DFT results

Bi2Hg3S2Cl8 (space group #12) by PBE+D3 -> calculated band gap 3.00 eV; vs experiment: optical gap = 3.26 eV (at an unstated temperature, by optical measurement)
Pb2AsNbO6 (space group #38) by MACE-MPA-0 (machine-learned potential) (remark: doubtful: it relaxed to a cell whose proportions differ from the given one's by over 8%; without LO-TO splitting) -> highest zone-center phonon 710 cm⁻¹
InAg (space group #187) by r2SCAN -> lowest optical phonon at the zone centre (negative if imaginary) 69.05 cm⁻¹
AgSn3 (space group Cmmm) by SevenNet-l3i5 (machine-learned potential) -> formation energy 0.09 eV per atom
ZrSnSi2O8 (space group Pm) by WC -> calculated band gap 3.05 eV
molybdenum disulfide, sheet by PBE -> lattice constant a 3.185 Å, lattice constant b 5.727 Å, mean distance to the nearest neighbour 2.418 Å, height between the outermost atoms 3.464 Å
SiSn (space group P3m1), +3% biaxial strain in the (0001) plane by PBE -> lattice constant a 4.386 Å, lattice constant c 10.50 Å, density 4.182 g/cm³, mean distance to the nearest neighbour 2.616 Å, shortest distance from Si to its first shell of neighbours 2.602 Å, longest distance from Si to its first shell of neighbours 2.670 Å
indium(I) iodide (space group #63), -0.8% uniaxial strain along [010] by rev-vdW-DF2 -> electron effective mass 0.23 electron masses
MoFeGa (space group I4mm), +1.2% uniaxial strain along [001] by SevenNet-0 (machine-learned potential) (remark: doubtful: it relaxed to a cell whose proportions differ from the given one's by over 8%) -> volume 13.7 Å³ per atom
alpha-boron by PET-MAD-S 1.6 (machine-learned potential) -> volume 7.1 Å³ per atom; vs experiment: volume = 7.32 Å³/atom (diffraction)
Al5Co (space group #167) by PBE -> density of states within about 0.4 eV of the Fermi level 0.564 states/eV per atom
ordered Cd0.25Mg0.75O (space group #8) by SevenNet-0 (machine-learned potential) (remark: without LO-TO splitting) -> highest zone-center phonon 524 cm⁻¹
galena (lead sulfide) by PBEsol -> calculated band gap 0.19 eV; vs experiment: band gap = 0.41 eV (cubic, 298 K)
ordered InAs0.75P0.25 (space group #215) by LDA -> bulk modulus 62 GPa
Ag5PS4Cl2 (space group Amm2), +1.6% biaxial strain in the (010) plane by GLLB-SC -> hole mass (harmonic mean over directions) 1.317 m_e
In5N2P3 (space group Imm2), -0.75% uniaxial strain along [100] by MACE-MPA-0 (machine-learned potential) -> energy relative to the unstrained cell 0.318 meV/atom, uniaxial stress, positive in tension -0.628 GPa
ordered BiSbS1.5Te1.5 (space group #8) by MACE-MPA-0+D3(BJ) (machine-learned potential) -> bulk modulus 37 GPa
wurtzite AlN (space group P63mc), at 12 GPa by PBEsol -> hole mass (harmonic mean over directions) 0.669 m_e
InMo6S8 (space group #148) by GFN1-xTB (tight binding) -> volume 18.0 Å³ per atom
ordered CuIn0.5Ga0.5O2 (space group #10), -1% uniaxial strain along [100] by LDA (remark: without LO-TO splitting) -> highest zone-center phonon 707 cm⁻¹
ordered Cd0.2Hg0.2Zn0.6S (space group #160), -2.25% biaxial strain in the (11-20) plane by LDA -> hole mass (harmonic mean over directions) 0.358 m_e, energy relative to the unstrained cell 7.804 meV/atom, mean in-plane stress, positive in tension -2.614 GPa
FePd (space group #221) by LDA -> density 10.33 g/cm³, mean distance to the nearest neighbour 2.568 Å, lattice constant a 2.966 Å, mean distance from the Pd site to its 8 nearest neighbours 2.568 Å
ε-iron, +1.5% biaxial strain in the (10-10) plane by EAM (force field) (remark: without LO-TO splitting) -> highest zone-center phonon 311 cm⁻¹
ordered Cd0.5Hg0.5S (space group #25), -2% biaxial strain in the (100) plane by PBE -> lattice constant a 4.307 Å, lattice constant b 4.139 Å, lattice constant c 17.50 Å, density 6.021 g/cm³, mean distance to the nearest neighbour 2.561 Å, shortest distance from Cd to its first shell of neighbours 2.550 Å